How well do first-principles methods describe UOSe (P4/nmm)?

### Lattice constant a
| source | value | notes |
|---|---|---|
| DFT-PBEsol | 3.812 Å | calculated |
| measured | 3.885 Å | 113 K, diffraction |
| measured | 3.904 Å | tetragonal |
| measured | 3.908 Å | PbFCl type |
| measured | 3.894 Å | 100 K, diffraction |

### Density
| source | value | notes |
|---|---|---|
| DFT-PBEsol | 10.94 g/cm³ | calculated |
| r2SCAN+rVV10 | 10.36 g/cm³ | calculated |
| DFT-r2SCAN | 10.22 g/cm³ | calculated |
| measured | 10.4 g/cm³ | tetragonal |

### Lattice constant c
| source | value | notes |
|---|---|---|
| DFT-PBEsol | 6.955 Å | calculated |
| measured | 6.971 Å | 100 K, diffraction |
| measured | 6.979 Å | PbFCl type |
| measured | 6.996 Å | PbFCl type |
| measured | 6.981 Å | - |

### Volume
| source | value | notes |
|---|---|---|
| DFT-r2SCAN | 18.03 Å³/atom | calculated |
| PET-OMat-S (machine-learned potential) | 17.72 Å³/atom | calculated |
| DFT-PBEsol | 16.84 Å³/atom | calculated |
| r2SCAN+rVV10 | 17.79 Å³/atom | calculated |
| measured | 17.48 Å³/atom | 113 K, diffraction |